Simulation summary

At the PET-OMat-S (machine-learned potential) level, rhombohedral Ba<sub>2</sub>NH (R-3m, rhombohedral) (-1% biaxial strain in the (0001) plane) shows a volume of 24.4 Å³ per atom. Measurements on unstrained Ba2NH (R-3m) find a volume of 23.97 Å³/atom (293 K, diffraction).

According to rSCAN, tetragonal HfSiC<sub>2</sub> (P-4m2, tetragonal) has a volume of 13.1 Å³ per atom.

According to DFT-PBE, O3-CoNaO<sub>2</sub> has a volume of 9.8 Å³ per atom.

At the PET-OMAD-S (machine-learned potential) level, B2 AgSc (Pm-3m, cubic) shows a volume of 19.3 Å³ per atom. When AgSc (Pm-3m) is measured, the volume is 19.86 Å³/atom (diffraction).

According to DFT-PBE, NbSiAs (P4/nmm) (-2% biaxial strain in the (001) plane) has a volume of 15.9 Å³ per atom. As measured, unstrained NbSiAs (P4/nmm) has a volume of 16.04 Å³/atom (diffraction).

According to PET-OMat-S (machine-learned potential), rock-salt BaS (Fm-3m) (-1.5% biaxial strain in the (111) plane) has a volume of 33.1 Å³ per atom. Measurements on unstrained BaS (Fm-3m) find a volume of 32.58 Å³/atom (diffraction).

According to PET-OMAD-S (machine-learned potential), tetragonal TiLuH<sub>4</sub> (P4/mmm, tetragonal) has a volume of 8.4 Å³ per atom.

According to DFT (LDA), rhombohedral NaNCO (R3m, rhombohedral) has a volume of 13.0 Å³ per atom. In experiments on it, the volume is 13.93 Å³/atom (diffraction).